| Compound | Symmetry | System | lab value | Theory | Remark | Result |
|---|---|---|---|---|---|---|
| SrCdAsI | R-3m | - | - | HSE06+D3(BJ) | - | computed bandgap 1.57 eV |
| TiMo3B4 | Pmm2 | - | - | r2SCAN+SOC | - | computed bandgap 0.00 eV |
| PtTe3 | P4/mmm | - | - | PET-OMAD-S (machine-learned potential) | - | volume 25.1 Å³ per atom |
| MgGeO3 | P21/m | (001) biaxial strain, ε = +3.6% | - | HSE06+D3 | - | wavenumber of the lowest-lying optical phonon at the Brillouin zone centre (negative if imaginary) 88.76 cm⁻¹ |
| 2H-TaS2 | P63/mmc | - | highest zone-centre phonon = 400 cm⁻¹ (2H, Raman spectroscopy) | rVV10 | without LO-TO splitting | maximum zone-center phonon frequency (no LO-TO splitting) 384 cm⁻¹ |
| SeO2 | P42/mbc | - | volume = 14.65 Å³/atom (173 K, diffraction) | HSE06+D3(BJ) | - | volume 14.4 Å³ per atom |
| ScInZn2Rh2O8 | C2/m | - | - | HSEsol | - | volume 11.2 Å³ per atom |
| NaAlI4 | I-4 | - | NaAlI4 (Pnma): volume = 41.29 Å³/atom (diffraction) | PET-OMat-S (machine-learned potential) | - | volume 51.1 Å³ per atom |
| Sr2MgBi2 | Cmc21 | - | - | PBEsol | - | shear sound speed (polycrystalline) 1.696 km/s; Debye temperature from elastic constants 172.1 K |
| Sn2S2SeTe | P3m1 | +0.5% uniaxial strain along [1-100] | - | rVV10 | without LO-TO splitting | maximum zone-center phonon frequency (no LO-TO splitting) 282 cm⁻¹ |
| In4GaAsP4 | Imm2 | - | - | HISS+SOC | - | computed minimum direct band gap 1.534 eV |
| HfZr2S3Se3 | P3m1 | - | - | LAK | doubtful: it includes the strain energy of another functional's geometry | E_f -1.65 eV atom⁻¹ |
| Ti2CAs | R3m | - | - | RPA@r2SCAN | - | E_f -0.88 eV atom⁻¹ |
| SrLaAuSTe2 | Cmcm | +1.6% biaxial (001) strain at constant perpendicular cell length | - | r²SCAN | - | mean nearest-neighbour distance 2.828 Å; minimum distance from Au to its nearest neighbors 2.677 Å; maximum first-shell bond length around gold 2.772 Å |
| YAuO2 | P63/mmc | - | - | LDA+U | - | volume 15.7 Å³ per atom |
| Hf2Nb2N3 | Imm2 | - | - | MACE-MPA-0 (machine-learned potential) | without LO-TO splitting | maximum zone-center phonon frequency (no LO-TO splitting) 529 cm⁻¹ |
| Y4NbV3Si4 | I-42m | on the lattice of Sc4NbV3Si4 | - | SevenNet-l3i5 (machine-learned potential) | without LO-TO splitting | maximum zone-center phonon frequency (no LO-TO splitting) 388 cm⁻¹ |
| Ba2RuGaO6 | Fm-3m | - | - | v2-sregTM | not the ground state; doubtful | hole effective mass (harmonic mean over directions) 2.202 m_e |
| ScNbO4 | Pnc2 | keeping the AlNbO4 lattice | unstrained ScNbO4 (monoclinic wolframite-type, P2/c): band gap = 4.8 eV (powder, UV-vis diffuse reflectance) | HSE06 | - | computed minimum direct band gap 4.734 eV |
| ZrVSn | P4/nmm | - | - | PBEsol | - | density of states N(E) averaged over approximately E_F ± 0.4 eV 0.597 states/eV per atom |
| La6LuScO2 | Fm-3m | (001) biaxial strain, ε = -1% | - | rMS-RPBEl | - | density of states N(E) averaged over approximately E_F ± 0.2 eV 0.840 states/eV per atom; E_strain 1.945 meV/atom; average in-plane normal stress (+ tensile, − compressive) -1.018 GPa |
| La2TiNbGe2 | P-4m2 | (001) biaxial strain, ε = -1% | - | r2SCAN+D3(BJ)+SOC | - | volume 22.8 Å³ per atom |
| Sr4SeTe3 | Cmmm | - | - | r²SCAN | - | E_f -2.11 eV atom⁻¹ |
| SrMgPt2Al | I-4m2 | keeping the CaMgPt2Al lattice | - | LDA | - | density of states N(E) averaged over approximately E_F ± 0.2 eV 0.376 states/eV per atom |
| MgLu2CoO6 | R-3 | - | - | PBEsol+SOC | - | net magnetization 0.10 μ_B/atom |
| LiAgTa2O6 | R3 | - | - | r2SCAN+D3(BJ)-ATM | - | highest phonon frequency at q = 0 for the cell used in the calculation 924.6 cm⁻¹; excess enthalpy over a mechanical mixture of R3c LiTaO3 and R3c AgTaO3 28.04 meV/atom |
| MoPt2 | Immm | (100) biaxial strain, ε = -0.8% | unstrained MoPt2 (Immm): volume = 14.77 Å³/atom (diffraction) | PBEsol | - | volume 14.7 Å³ per atom |
| Rb2KNa3F6 | C2 | - | - | r²SCAN | - | highest phonon frequency at q = 0 for the cell used in the calculation 375.4 cm⁻¹ |
| KBaTi2O6 | Fm-3m | - | - | PBEsol | - | bulk modulus K 168 GPa |
| InAlZnO4 | R3m | - | - | PBEsol | - | computed minimum direct band gap 1.841 eV |
| ZrPt2Se4Te2 | P3m1 | - | - | TM | doubtful: it includes the strain energy of another functional's geometry | E_f -0.62 eV atom⁻¹ |
| VNi6In | P4/mmm | - | - | PBEsol | without LO-TO splitting | maximum zone-center phonon frequency (no LO-TO splitting) 299 cm⁻¹ |